Computed values

With GGA-PBEsol, we obtain for Au₂Se [P3̄m1] a D(E) averaged from about 0.2 eV below to about 0.2 eV above E_F of 0.532 states/eV per atom and an average Fermi velocity of 8.676 10⁵ m/s. With PET-MAD-S 1.6 (machine-learned potential), we obtain for β-BaCu₂S₂ (uniaxial [110] strain of +1.5%) an E_strain of 0.966 meV/atom and a σ_uniaxial (tensile > 0) of 1.043 GPa. With r²SCAN, we obtain for Ba₂GeSe₄ [P2₁/m] (+1% (100) biaxial strain) a cell volume per atom of 31.8 Å³ per atom. In the lab, unstrained Ba2GeSe4 (P21/m) shows a volume of 30.72 Å³/atom (diffraction). With r2SCAN+D3(BJ), we obtain for C₂₆H₁₆O₂ [P2₁/c] (at a pressure of 0.5 GPa) a hole effective mass (harmonic mean over directions) of 1.704 m_0. Calculations on V₆GaN [R3̄] with LDA (remark: doubtful: it includes the strain energy of another functional's geometry) yield an E_f of -0.51 eV per atom. With HSE, we obtain for LuPt₂Al [Fm3̄m] (remark: without LO-TO splitting) an ω_max(Γ) of 206 cm⁻¹. With GGA-PBEsol, we obtain for MgPb4S3Se2 [I4/mmm] (remark: without LO-TO splitting) an ω_max(Γ) of 316 cm⁻¹. With r²SCAN, we obtain for K3Li2Nb5O15 [P4/mbm] (+3% biaxial strain in the (110) plane, other dimensions held) a hole effective mass (harmonic mean over directions) of 2.046 m_0, an E_strain of 28.92 meV/atom and an average of the two in-plane principal stresses (tension taken as positive) of 11.27 GPa. With LDA, we obtain for Ge₂Ga₂Te₅ [P3̄m1] (-0.5% (0001) biaxial strain) a D(E) averaged from about 0.2 eV below to about 0.2 eV above E_F of 0.364 states/eV per atom. Calculations on Cu3AgAl4O8 [R-3m] with r²SCAN yield a hole effective mass (harmonic mean over directions) of 1.065 m_0, a VRH shear modulus G of 82.32 GPa, an isotropic Young's modulus in the Voigt–Reuss–Hill (VRH) scheme of 214.9 GPa, an elastic stiffness constant C11 of 315.3 GPa and an elastic stiffness constant C12 of 83.17 GPa. Calculations on MgAl₂Se₂Te₂ [C2] with GGA-PBEsol yield a cell volume per atom of 28.4 Å³ per atom. Calculations on GdAuOSe [P4/nmm] with r²SCAN yield a hole effective mass (harmonic mean over directions) of 0.423 m_0 and a highest spin moment of any atom of 6.918 μ_B. With PET-OMat-S (machine-learned potential), we obtain for LiScHfCoCu₂Al₃ [Pm] a lowest Γ-point phonon frequency excluding acoustic modes (imaginary reported as negative) of 98.29 cm⁻¹. With WC, we obtain for Co₂InAg₃Au₄ [Amm2] (remark: not the ground state) a D(E) averaged from about 0.2 eV below to about 0.2 eV above E_F of 0.918 states/eV per atom, a spin polarisation of the electronic states near the Fermi level of -65.22 % and a highest spin moment of any atom of 1.824 μ_B. Calculations on LaMnRuP2 [F222] with GGA-PBEsol yield an E_f of -1.04 eV per atom. Calculations on VSnPtS₆ [Cm] with PBEsol+DMFT yield a maximum dynamically screened moment of a d shell in the paramagnetic state of 1.132 μ_B, a maximum equal-time d-shell moment of 1.937 μ_B and a QP mass enhancement of 2.025.